First-principles data

cubic Cu3SbS3 (P213) by r2SCAN+rVV10 => atomic volume 20.7 Å³ per atom; vs experiment: Cu3SbS3 (I-43m): volume 19.51 Å³/atom (diffraction)
triclinic Ti8PtGe16O47 (P1) by HSE06 => atomic volume 12.9 Å³ per atom
rhombohedral ordered In0.5Al0.5F3 (R-3) by r²SCAN => atomic volume 12.5 Å³ per atom
monoclinic Al11Na10KO22 (Cm) by r²SCAN => atomic volume 12.5 Å³ per atom
CaPbN (P4/nmm) by r2SCAN+rVV10 => atomic volume 21.0 Å³ per atom
triclinic RhGeF6 (P-1) by HSE06 => atomic volume 13.1 Å³ per atom
orthorhombic Cd2Ca3As2Se2 (Pnnm) by r²SCAN => atomic volume 26.2 Å³ per atom
monoclinic InZn3LiS5 (C2) by r2SCAN+rVV10 => atomic volume 20.5 Å³ per atom